PBEsol run on CaScPd2As2 in No. 164 finished: average volume per atom = 18.6 Å3/atom
PBEsol run on InAl7As7P in No. 8, -3% equibiaxial strain in (100) finished: average volume per atom = 22.2 Å3/atom
r2SCAN run on MgCdScN in No. 160 finished: average volume per atom = 17.3 Å3/atom
PET-OMat-S (machine-learned potential) run on Nb2MoO8 in Cmm2 finished: average volume per atom = 14.6 Å3/atom
LDA run on In3GaAs3Bi in No. 123 finished: average volume per atom = 23.0 Å3/atom
PBEsol run on Al3AuO6 in P-1, at 6 GPa finished: average volume per atom = 9.8 Å3/atom
r2SCAN run on Si4CSn3 in No. 25 finished: average volume per atom = 22.0 Å3/atom
LDA run on ZrRuSi in No. 44 finished: average volume per atom = 15.9 Å3/atom; vs measured: ZrRuSi (P-62m): volume = 15.78 Å³/atom (diffraction)